Computed values

an estimate of Ce³⁺'s light (PBEsol ΔSCF and a learned potential's force constants, scaled to measurement) gives Na3GdI6 (C2, no. 5) an estimated photon energy of 5d → 4f emission from trivalent cerium of 3.23 eV.
DFT (r2SCAN) predicts that Zn2GeSe4 (I-42m, no. 121) has a density ρ of 5.02 g/cm^3, an energy relative to competing phases of 10 meV per atom and an energy of cohesion of 3.03 eV/atom.
DFT (r2SCAN) gives β-WB (Cmcm, no. 63) a V/N of 10 Å3/atom. Experiment gives WB (I41/amd) a volume of 10.27 Å³/atom (diffraction).
DFT (r2SCAN) gives Bi2MgMnO6 (R3, no. 146) a largest local moment of 2.47 μ_B, a μ0M of 0.00 T and an energy of the lowest non-ferromagnetic order relative to the ferromagnetic state of -5 meV per magnetic atom.
DFT (LDA) predicts that the (011) Zr3InN surface (Cmcm, no. 63) has a surface energy of 1.9 J/m².
r²SCAN+rVV10 predicts that Bi4Si3O12 (I-43d) has a density ρ of 6.87 g/cm^3, an energy relative to competing phases of -18 meV per atom and an energy of cohesion of 5.32 eV/atom. Measurements on it find a density of 6.8 g/cm³ (single crystal).
DFT (r2SCAN) gives the (311) WRu2Be surface (Fm-3m, no. 225) a surface energy of 3.5 J/m².
DFT (r2SCAN) gives Na2MgGeO4 (Pc) an optical dielectric constant calculated with r2SCAN of 2.59.
DFT (r2SCAN) gives the (10-11) surface of MgNi3Rh3P4 (P-6m2) (no spin) a surface energy of 1.3 J/m².
DFT (r2SCAN) predicts that BaRh6B4 (P6/mmm, no. 191) has a theoretical E_gap of 0.0 eV.
hybrid DFT (HSE06) predicts that NaWO2(AsO4) (Pna21, no. 33) has a theoretical E_gap of 4.8 eV.
DFT (r2SCAN) gives the (010) YRhZn2 surface (Cmcm, no. 63) (remark: on (010), next to Y and Zn) a r²SCAN barrier height ΔE‡ for dissociating adsorbed N2 of 0.92 eV, a r2SCAN E_act for surface dissociation of N2 (gas-phase initial state) of 0.42 eV, an energy of dissociatively adsorbed N2 with adjacent fragments, using the r²SCAN functional of -0.49 eV and a N2 dissociation TS energy (r2SCAN) of 0.416 eV.